{"compound": "CrTiCl2F4", "space_group": "C2/c", "method": "r2SCAN+U", "maximum local magnetic moment [μ_B]": 2.45, "magnetization [T]": 0.00, "energy gain of the FM state over the most stable alternative spin configuration [meV per magnetic atom]": -2}
{"compound": "K2WF7", "space_group": "P1", "method": "r2SCAN+U", "remark": "the magnetic order is undecided", "maximum local magnetic moment [μ_B]": 0.47, "magnetization [T]": 0.07, "energy gain of the FM state over the most stable alternative spin configuration [meV per magnetic atom]": 0.0}
{"compound": "MnFeNi6", "space_group": "P4/mmm", "method": "DFT (r2SCAN)", "maximum local magnetic moment [μ_B]": 3.57, "magnetization [T]": 1.44, "magnitude of the spin polarization at the Fermi level [%]": 31, "energy gain of the FM state over the most stable alternative spin configuration [meV per magnetic atom]": 63}
{"compound": "AgCrS2", "space_group": "R-3m", "method": "DFT-PBE", "maximum local magnetic moment [μ_B]": 2.57, "magnetization [T]": 0.00, "measured": "AgCrS2 (R3m): ordered moment 2.66 μB (for Cr, at 1.5 K, by neutron diffraction, on a powder)"}
{"compound": "TiCl3", "space_group": "P-1", "method": "r2SCAN+U+rVV10", "maximum local magnetic moment [μ_B]": 0.82, "magnetization [T]": 0.00, "energy gain of the FM state over the most stable alternative spin configuration [meV per magnetic atom]": -4}
{"compound": "CuFe(CO3)2", "space_group": "P-1", "method": "DFT (r2SCAN)", "remark": "the magnetic order is undecided", "maximum local magnetic moment [μ_B]": 3.70, "magnetization [T]": 0.00, "magnitude of the spin polarization at the Fermi level [%]": 0.0}
{"compound": "CsFeTiO4", "space_group": "Pmma", "method": "DFT (r2SCAN)", "maximum local magnetic moment [μ_B]": 3.52, "magnetization [T]": 0.00, "energy gain of the FM state over the most stable alternative spin configuration [meV per magnetic atom]": -322.1}
{"compound": "CsCoMnO4", "space_group": "I-4", "method": "DFT-PBE", "maximum local magnetic moment [μ_B]": 2.21, "magnetization [T]": 0.09, "magnitude of the spin polarization at the Fermi level [%]": 100}
{"compound": "Mn2OF2", "space_group": "Cc", "method": "r2SCAN+U", "maximum local magnetic moment [μ_B]": 4.10, "magnetization [T]": 0.00, "energy gain of the FM state over the most stable alternative spin configuration [meV per magnetic atom]": -61.6}
{"compound": "NaTiVF6", "space_group": "P1", "method": "r2SCAN+U", "maximum local magnetic moment [μ_B]": 2.25, "magnetization [T]": 0.00, "energy gain of the FM state over the most stable alternative spin configuration [meV per magnetic atom]": -2}
{"compound": "CsRbPd2F6", "space_group": "Fm-3m", "method": "DFT (r2SCAN)", "maximum local magnetic moment [μ_B]": 1.24, "magnetization [T]": 0.00, "energy gain of the FM state over the most stable alternative spin configuration [meV per magnetic atom]": -399}
{"compound": "Ba2La2Mn4O11", "space_group": "Pmmm", "method": "r2SCAN+U", "maximum local magnetic moment [μ_B]": 3.28, "magnetization [T]": 0.00, "magnitude of the spin polarization at the Fermi level [%]": 0.0, "energy gain of the FM state over the most stable alternative spin configuration [meV per magnetic atom]": -11}
{"compound": "V2B2O5", "space_group": "P21", "method": "r2SCAN+U", "maximum local magnetic moment [μ_B]": 2.26, "magnetization [T]": 0.00, "energy gain of the FM state over the most stable alternative spin configuration [meV per magnetic atom]": -63}
{"compound": "MoCrBH", "space_group": "P4/mbm", "method": "DFT (r2SCAN)", "maximum local magnetic moment [μ_B]": 0.90, "magnetization [T]": 0.00, "magnitude of the spin polarization at the Fermi level [%]": 0.0, "energy gain of the FM state over the most stable alternative spin configuration [meV per magnetic atom]": -4}
{"compound": "Ca2FeN2", "space_group": "I4/mmm", "method": "DFT (r2SCAN)", "maximum local magnetic moment [μ_B]": 2.82, "magnetization [T]": 0.00, "magnitude of the spin polarization at the Fermi level [%]": 0.0, "energy gain of the FM state over the most stable alternative spin configuration [meV per magnetic atom]": -12.5}
{"compound": "CoCrCl4", "space_group": "Fdd2", "method": "r2SCAN+U", "maximum local magnetic moment [μ_B]": 3.44, "magnetization [T]": 0.09, "energy gain of the FM state over the most stable alternative spin configuration [meV per magnetic atom]": -20.9}
{"compound": "CrGeO4", "space_group": "C2/m", "method": "r2SCAN+U", "maximum local magnetic moment [μ_B]": 1.79, "magnetization [T]": 0.41, "magnitude of the spin polarization at the Fermi level [%]": 100, "energy gain of the FM state over the most stable alternative spin configuration [meV per magnetic atom]": 6}
{"compound": "Sr2Cu2CoO2Se2", "space_group": "I4/mmm", "method": "DFT (r2SCAN)", "maximum local magnetic moment [μ_B]": 2.39, "magnetization [T]": 0.00}
{"compound": "Ac2V2O3Te2", "space_group": "I4/mmm", "method": "DFT (r2SCAN)", "maximum local magnetic moment [μ_B]": 2.03, "magnetization [T]": 0.00, "energy gain of the FM state over the most stable alternative spin configuration [meV per magnetic atom]": -303}
{"compound": "Mn3Co4AlC", "space_group": "Pmmm", "method": "DFT (r2SCAN)", "maximum local magnetic moment [μ_B]": 3.04, "magnetization [T]": 1.55, "magnitude of the spin polarization at the Fermi level [%]": 14, "energy gain of the FM state over the most stable alternative spin configuration [meV per magnetic atom]": 64}
{"compound": "Fe2TiO4", "space_group": "C2/c", "method": "r2SCAN+U", "maximum local magnetic moment [μ_B]": 3.40, "magnetization [T]": 0.00, "energy gain of the FM state over the most stable alternative spin configuration [meV per magnetic atom]": -35, "measured": "Fe2TiO4 (phase not stated): ordered moment 4.2 μB (for Fe, 4.2 K); Fe2TiO4 (ulvöspinel, Fd-3m): saturation moment per atom 0.029 μB (in a saturating field, approximate; weak net moment of a nominal antiferromagnet)"}
{"compound": "LiV3O4", "space_group": "I4/mmm", "method": "DFT (r2SCAN)", "maximum local magnetic moment [μ_B]": 1.87, "magnetization [T]": 0.00}
{"compound": "NiCr(BO3)2", "space_group": "R-3", "method": "r2SCAN+U", "maximum local magnetic moment [μ_B]": 1.83, "magnetization [T]": 0.00, "energy gain of the FM state over the most stable alternative spin configuration [meV per magnetic atom]": -26}
{"compound": "Fe2MnSn", "space_group": "Cmcm", "method": "DFT (r2SCAN)", "maximum local magnetic moment [μ_B]": 3.44, "magnetization [T]": 1.72, "magnitude of the spin polarization at the Fermi level [%]": 48, "energy gain of the FM state over the most stable alternative spin configuration [meV per magnetic atom]": 14, "measured": "Fe2MnSn (P63/mmc): saturation moment per atom 1.468 μB (polycrystal, 10 K)"}